formula, symmetry, functional, remark, calculated band gap [eV], measured
ZnMoO4, P63mc, DFT (r2SCAN), -, 4.9, "ZnMoO4 (wolframite, P2/c): band gap 3.22 eV"
LiN2, "P63/mmc, #194", DFT (r2SCAN), -, 0.0, -
Co13Ge3, "Pm-3m, #221", DFT (r2SCAN), -, 0.0, -
chalcopyrite AuInTe2, -, hybrid DFT (HSE06), -, 0.0, -
Li3Ni5O8, R-3m, r²SCAN+U, -, 0.0, -
AlCrF6, "Fm-3m, #225", r²SCAN+U+rVV10, -, 3.7, -
rocksalt PbS, -, HSEsol, -, 0.6, "band gap 0.41 eV (powder, diffuse reflectance)"
PaUO5, "Ima2, #46", r²SCAN+rVV10, -, 1.4, -
LiPOF4, "C2/c, #15", hybrid DFT (HSE06), -, 8.2, -
Li4(PO4)F, "I-4, #82", hybrid DFT (HSE06), -, 8.1, -
Cu5BrCl4, I-4, DFT (PBE), -, 0.5, -
LiBO2, I-42d, DD-r²SCANH, -, 11.4, LiBO2 (P21/c): optical gap 7.56 eV (vacuum-UV transmission cutoff)
Sr2MnInO5, "Ima2, #46", hybrid DFT (HSE06), -, 3.0, -
BaRhN, "P63/mmc, #194", hybrid DFT (HSE06), -, 0.0, -
Li3SbS4, "P-43m, #215", hybrid DFT (HSE06), -, 3.9, -
BaSrI4, "P2/m, #10", DD-r²SCANH with spin-orbit coupling, -, 5.7, -
MnMo2N3, "P63/mcm, #193", DFT (r2SCAN), -, 0.0, -
Cs2SnI4Br2, "Imm2, #44", hybrid DFT (HSE06), -, 1.1, "Cs2SnI4Br2 (alloy, Fm-3m): band gap 1.4 eV (film, from diffuse reflectance spectra)"
KPt2Au3, "P6/mmm, #191", hybrid DFT (HSE06), -, 0.0, -
TlRh2SbO6, "P63/m, #176", hybrid DFT (HSE06), -, 3.4, -
CsAuBrCl2, "P4/mmm, #123", hybrid DFT (HSE06), -, 0.6, -
CsAsF6, F-43m, hybrid DFT (HSE06), -, 8.5, -
RbLi4F5, "Cmcm, #63", r²SCAN0, -, 10.0, -
GdTeBr, "Pmmn, #59", r²SCAN+D3, -, 1.7, -
LiRhVO4, "Imma, #74", DFT (r2SCAN), -, 0.7, -
Au3Sn, Pmmn, DFT (r2SCAN), -, 0.0, -
Ba2BC3N3, P-1, DFT (r2SCAN), -, 1.5, -
CsTbCdTe3, "Cmcm, #63", DFT (r2SCAN), 4f levels left out, 1.9, -
tetragonal perovskite CsPbCl3, "P4/mbm, #127", hybrid DFT (HSE06), -, 2.9, -
Cs2CuVS4, "Fddd, #70", hybrid DFT (HSE06), -, 2.3, -
Tl2VBr2Cl4, "Fmmm, #69", r²SCAN+rVV10, -, 0.4, -
KBr2F, "P4/mmm, #123", an optimally tuned hybrid with spin-orbit coupling, -, 4.1, -